413 MAX phase AlTi4N3: theory against experiment

Resistivity at 300 K. Calculations give 42.87 μΩ cm with PBEsol, 45.32 μΩ cm with phonons alone in r2SCAN, at 300 K and 45.31 μΩ cm with r2SCAN. Measurements give 200 μΩ cm (ceramic) and 261 μΩ cm (295 K, research group's compilation).

Lattice constant a. Calculations give 3.012 Å with RPBE, 2.974 Å with r2SCAN+rVV10, 2.964 Å with PBEsol, 3.047 Å with vdW-DF2, 2.981 Å with r2SCAN, 2.939 Å with LDA, 2.959 Å with r2SCAN0, 2.981 Å with r2SCAN-L, 2.964 Å with HSE06, 2.963 Å with PBE0, 2.995 Å with PBE, 2.946 Å with HSEsol, 2.977 Å with optB86b-vdW and 2.971 Å with r2SCANh. Experiment gives 2.99 Å, 2.988 Å (powder, X-ray diffraction), 2.99 Å (hexagonal, 298 K) and 2.988 Å (413 MAX phase).

Bulk modulus. Calculations give 213 GPa with r2SCAN, 233 GPa with r2SCAN0, 214 GPa with PBE+D3, 203 GPa with r2SCAN, Reuss's bound at 300 K, 223 GPa with HSE06, 212 GPa with PBEsol, 198 GPa with PBE, 226 GPa with PBE0, 243 GPa with HSE06+D3, 205 GPa with rev-vdW-DF2, 225 GPa with LDA, 210 GPa with LAK, 198 GPa with BEEF-vdW and 208 GPa with B3LYP. In the lab it is 185 GPa (sound velocities) and 216 GPa (powder, synchrotron X-ray diffraction in a diamond anvil cell to 55 GPa).

Shear modulus. Calculations give 164 GPa with r2SCAN, 171 GPa with revPBE+D3, 168 GPa with LDA, 164 GPa with SCAN, 150.1 GPa with PBE, 169 GPa with HSE06, 164 GPa with PBE0, 151 GPa with BEEF-vdW, 151 GPa with optB88-vdW, 161 GPa with PBEsol, 168 GPa with r2SCANh, 167 GPa with r2SCAN+D4, 156 GPa with optB86b-vdW and 150 GPa with B3LYP. Experiment gives 127 GPa (polycrystal, 295 K, ultrasonic pulse-echo).

Band gap. Calculations give 0.00 eV with HSE12s, 0.00 eV with TPSS, 0.00 eV with optB88-vdW, 0.00 eV with TM, 0.00 eV with LDA+U, 0.00 eV with LDA, 0.00 eV with PW91, 0.00 eV with PBE, 0.00 eV with vdW-DF-cx, 0.00 eV with revTPSS, 0.00 eV with optB86b-vdW, 0.00 eV with HSE06, 0.00 eV with r2SCAN and 0.00 eV with PBEsol. In the lab it is 0 eV (a metal, no gap).

Longitudinal speed of sound. Calculations give 9.47 km/s with r2SCAN. Measurements give 8685 m/s, or 8.685 km/s (413 MAX phase).

Lattice thermal conductivity at 300 K. Calculations give 32 W/(m K) with r2SCAN. Measurements give 12 W/(m K) (thermal conductivity, ceramic).